| compound | space group | case | expt. | theory | remark | result |
|---|---|---|---|---|---|---|
| ordered In<sub>0.5</sub>Ga<sub>0.5</sub>N | P-4m2 | - | In0.5Ga0.5N (alloy, wurtzite, P63mc): band gap = 1.75 eV (film, 295 K, optical absorption) | HSEsol | - | computed energy gap 1.3 eV |
| SrAl<sub>4</sub> | I4/mmm | - | - | PBEsol | - | direction-averaged Drude plasma frequency 5.896 eV; Drude ħω_p (ab-plane component) 5.073 eV; ħω_p,c 7.267 eV; mean ρ<sub>0</sub> × λ over crystal directions 11.94 10⁻¹⁶ Ω m²; (ρλ)_ab 15.87 10⁻¹⁶ Ω m²; ρλ along the c-axis 7.978 10⁻¹⁶ Ω m² |
| SrZrN<sub>2</sub> | P4/nmm | - | - | mBJ | - | computed smallest direct gap 1.937 eV |
| Zr<sub>2</sub>RuPd | Fm-3m | - | - | r²SCAN | - | lowest zone-center optical phonon frequency (negative if imaginary) 104.1 cm-1 |
| Bi<sub>2</sub>STeCl<sub>2</sub> | P3m1 | uniaxial [0001] strain of +1% | - | r²SCAN+D3(BJ) | - | lowest zone-center optical phonon frequency (negative if imaginary) 19.06 cm-1 |
| CsHS | P2<sub>1</sub>/m | in the CsHSe lattice | - | LDA | - | computed energy gap 2.6 eV |
| ordered ScClI<sub>1.5</sub>Br<sub>0.5</sub> | P1 | - | - | r²SCAN+D3(BJ) | - | mean atomic volume 34 Å³/atom |
| ordered Sr<sub>1.5</sub>Ca<sub>1.5</sub>Ga<sub>2</sub>As<sub>4</sub> | C2 | - | - | r²SCAN+D3(BJ) | - | enthalpy of formation -1.1 eV/atom |
| La<sub>6</sub>Al<sub>2</sub>NO | Fm-3m | - | - | LDA | doubtful | density of states within about 0.2 eV of the Fermi energy 0.554 states/eV per atom |
| LaTiAu2Zn | I-4m2 | - | - | SevenNet-l3i5 (machine-learned potential) | - | mean atomic volume 22 Å³/atom |
| CdZn3Te4 | R3m | +1.5% uniaxial strain along [11-20] | - | PBEsol | - | mean atomic volume 30 Å³/atom |
| K2PdH6 | Fm-3m | - | - | M11-L | - | average electron effective mass 0.59 m_0 |
| Ti3Cd | P63/mmc | - | - | PBEsol | doubtful | phonon-limited in-plane resistivity ρ<sub>ab</sub> at 300 K 134.9 μΩ·cm; phonon-limited resistivity along the c axis at 300 K 111.5 μΩ·cm; electron-phonon coupling constant λ 0.793; electron MFP at 300 K 1.112 nm |
| NbCoPtSi<sub>2</sub> | I-4m2 | - | - | PBEsol | - | bulk modulus K 218 GPa |
| Sn4GeTe5 | I4 | +2.25% shear strain between [100] and [001] | - | PET-OMat-S (machine-learned potential) | - | E(ε) − E(0) -1.358 meV atom⁻¹; shearing stress (τ) -0.023 GPa |
| ordered Zr<sub>1.5</sub>Ti<sub>0.5</sub>N | Amm2 | - | - | PBEsol | - | density of states within about 0.4 eV of the Fermi energy 0.541 states/eV per atom; isotropic shear modulus μ (Hill approximation) 105.0 GPa; Hill Young's modulus E<sub>H</sub> 266.6 GPa; highest zone-center phonon frequency of the computed cell 567.8 cm-1; energy relative to the composition-weighted average of Zr<sub>2</sub>N and Ti<sub>2</sub>N in their Pnnm forms 33.79 meV atom⁻¹; Hill-averaged Poisson ratio 0.269 |